Task: estimate the r²SCAN+D4 result for C₅H₅NCl₂ (Cm).
Answer: net moment 0.00 μB per atom

Q: What does r²SCAN+rVV10 give for PtTl₂BrCl₃ (Amm2)?
A: The net moment is 0.00 μB per atom.

Q: What does r²SCAN+rVV10 give for FeSr₄O₅ (Immm)?
A: The volume is 15.7 Å³ per atom.

Task: estimate the r²SCAN+rVV10 result for MnCs₂S₂ (Ibam).
Answer: density 4.01 g/cm³, energy above competing phases -37 meV/atom and cohesive energy 3.60 eV/atom

Task: estimate the DFT (r2SCAN) result for μ-Co₇Ta₆.
Answer: volume 13.5 Å³ per atom

Task: estimate the r²SCAN+rVV10 result for BaCdAsF (P4/nmm).
Answer: energy of formation -2.12 eV per atom

Q: What does DFT (r2SCAN) give for AuNaF₂ (R-3m)?
A: The density is 7.17 g/cm³, the energy above competing phases is 51 meV/atom and the cohesive energy is 3.45 eV/atom.

Q: What does DFT (r2SCAN) give for Cs3NiO3 (Amm2)?
A: The energy of formation is -1.25 eV per atom.

Task: estimate the hybrid DFT (HSE06) result for Au₃TeBr (R3m).
Answer: calculated least direct gap 2.89 eV

Q: What does r²SCAN+U fit to orders, Monte Carlo give for ilmenite-type MnNiO₃ (R-3) (transition: Curie)?
A: The Curie temperature by the fit to orders is 243 K.
As measured, it has a Curie temperature of 437 K.

Q: What does r²SCAN+U give for VRuNa₂O₆ (P1)?
A: The density is 4.55 g/cm³ and the energy above competing phases is 76 meV/atom.

Q: What does DFT (r2SCAN) give for RhMg₃ (P-1)?
A: The net moment is 0.00 μB per atom.